Simulation summary

Task: estimate the r²SCAN+D3(BJ) result for Cs₄I₃Br in Im3̄m (at 3 GPa).
Answer: computed Eg^dir 4.475 eV

Q: What does DFT-PBEsol give for Ga₃P₂As in P3m1?
A: The ΔEf is -0.37 eV per atom.

Q: What does SevenNet-l3i5 (machine-learned potential) give for C15 CaAl₂ in Fd3̄m?
A: The atomic volume is 21.5 Å³ per atom.
As measured, it has a volume of 21.49 Å³/atom (diffraction).

Task: estimate the DFT (LDA) result for Cu2InGaO4 in P-3m1 (remark: without LO-TO splitting).
Answer: top zone-centre optical mode 744 cm^-1

Q: What does PBE+D3(BJ) give for WMoS2Se2 in P3m1 (at 1.5 GPa)?
A: The computed Eg^dir is 1.261 eV.
Experiment gives WMoS2Se2 (alloy, P63/mmc) an optical gap of 1.74 eV (nanostructure, UV-Vis absorbance).

Q: What does SevenNet-0 (machine-learned potential) give for Sn3Si4C3Ge4 in R3m (remark: doubtful: it includes the strain energy of another functional's geometry)?
A: The ΔEf is 0.36 eV per atom.

Task: estimate the DFT-r2SCAN result for TiMoSe₂S₂ in P6̄m2 (lattice fixed to that of WMoSe₂S₂).
Answer: computed band-gap energy 0.00 eV

Q: What does DFT-PBEsol give for Pt₂Mg₃ in P6₃/mmc?
A: The atomic volume is 19.7 Å³ per atom.

Q: What does PBE+D3(BJ) give for LuTlPI in R3m?
A: The directional harmonic mean hole mass ⟨1/mh*⟩⁻¹ is 0.456 m0, the Voigt–Reuss–Hill shear modulus is 15.05 GPa, the VRH-averaged elastic modulus E is 37.61 GPa, the single-crystal elastic constant C11 is 68.77 GPa and the single-crystal elastic constant C12 is 16.89 GPa.

Q: What does PET-OMAD-S+D3(BJ) (machine-learned potential) give for Cu4TiS4 in I-42m (-1.5% biaxial strain in the (001) plane)?
A: The atomic volume is 15.9 Å³ per atom.

Task: estimate the DFT-PBEsol result for a 2D form of Zn₄Se₃Te.
Answer: computed Eg^dir 1.643 eV

Q: What does DFT-PBEsol give for Al₂PAs in R3m (-0.5% equibiaxial strain in (0001))?
A: The out-of-plane strain ε⊥ for the (0001) orientation is 0.278 %.

Task: estimate the DFT-r2SCAN result for iron(III) tantalate (FeTaO₄) in I4₁md.
Answer: magnetic moment 0.00 Bohr magnetons per atom

Task: estimate the HSE06@PBE result for MgZnO₂ in R3̄m (-1% equibiaxial strain in (0001)).
Answer: computed Eg^dir 5.231 eV
Measurements on MgZnO2 (alloy, P63mc) find a band gap of 4.5 eV (film).

Task: estimate the PBE+U result for Li₂MnF₄ in Cmmm.
Answer: magnetic moment 0.71 Bohr magnetons per atom

Task: estimate the rev-vdW-DF2 result for Hg₂ClI in I4mm (+2% uniaxial strain parallel to [110]) (remark: without LO-TO splitting).
Answer: top zone-centre optical mode 233 cm^-1

Task: estimate the rigid-ion Morse (force field) result for SnSiO4 in Cmmm (-0.5% biaxial strain in the (001) plane).
Answer: atomic volume 10.0 Å³ per atom

Q: What does RPBE give for a 2D form of SnSb₂Se₂Te₂ (uniaxially strained by +1.6% along a shortest lattice vector)?
A: The computed Eg^dir is 0.461 eV.

Task: estimate the DFT-PBEsol result for Ta₂Nb₃C₅ in Immm (+1.5% uniaxial strain parallel to [100]).
Answer: DOS near EF (about ±0.2 eV) 0.347 states/eV per atom, strain energy 3.924 meV per atom and axial stress under uniaxial loading (tensile positive) 7.623 GPa

Task: estimate the DFT (LDA) result for In₂AlGaSSe₃ in P3m1 (remark: doubtful: it includes the strain energy of another functional's geometry).
Answer: ΔEf -0.58 eV per atom

Q: What does rev-vdW-DF2 give for YTaN₂F₂ in P4̄m2 (remark: doubtful)?
A: The directional harmonic mean hole mass ⟨1/mh*⟩⁻¹ is 4.525 m0.

Q: What does BLYP give for SrBi₂O₆ in P3̄1m (-1.5% uniaxial strain parallel to [0001])?
A: The strain energy is 0.789 meV per atom and the axial stress under uniaxial loading (tensile positive) is -0.902 GPa.

Q: What does DFT-r2SCAN give for rock-salt scandium monosulfide in Fm3̄m?
A: The atomic volume is 17.7 Å³ per atom.
In the lab, it shows a volume of 17.23 Å³/atom (diffraction).

Task: estimate the DFT-PBEsol result for magnesium silicide (Mg₂Si) in Fm3̄m (remark: doubtful: the gap is so narrow that the bands may be crossed or inverted).
Answer: computed band-gap energy 0.11 eV
When it is measured, the band gap is 0.77 eV (cubic).

Task: estimate the PET-OMAD-S+D3(BJ) (machine-learned potential) result for GeO2 in Pccn (+4.5% biaxial strain in the (001) plane, other dimensions held).
Answer: strain energy 36.18 meV per atom and ⟨σ∥⟩ (tension positive) 7.825 GPa

Q: What does DFT-PBEsol give for K4PbO4 in P-1 (at 0.5 GPa)?
A: The atomic volume is 20.2 Å³ per atom.
Experiment gives K4PbO4 (P-1) at ambient pressure a volume of 20.79 Å³/atom (diffraction).

Q: What does WC give for RbNa₅S₆ in Amm2 (+3% equibiaxial strain in (010))?
A: The directional harmonic mean hole mass ⟨1/mh*⟩⁻¹ is 1.248 m0, the strain energy is 5.283 meV per atom and the ⟨σ∥⟩ (tension positive) is 1.073 GPa.

Task: estimate the optB88-vdW result for CsCl-type YZn.
Answer: computed band-gap energy 0.00 eV
As measured, it has a band gap of 0 eV (a metal, no gap).

Task: estimate the PET-OMat-S+D3(BJ) (machine-learned potential) result for Zn2SeTe in R3m.
Answer: atomic volume 25.4 Å³ per atom

Task: estimate the GFN1-xTB (tight binding) result for titanium(IV) sulfide (TiS₂) in P3̄m1 (+3% (0001) biaxial strain, out-of-plane dimension fixed) (remark: doubtful: it relaxed to a cell whose proportions differ from the given one's by over 8%).
Answer: lowest ω_opt(Γ) (< 0 if imaginary) 204.5 cm^-1

Q: What does GFN1-xTB (tight binding) give for a sheet of Pt4SeS7 (+1% biaxial strain in its plane)?
A: The computed Eg^dir is 1.430 eV.

Q: What does DFT-PBE give for Ga3SbAs2 in P3m1?
A: The atomic volume is 26.0 Å³ per atom.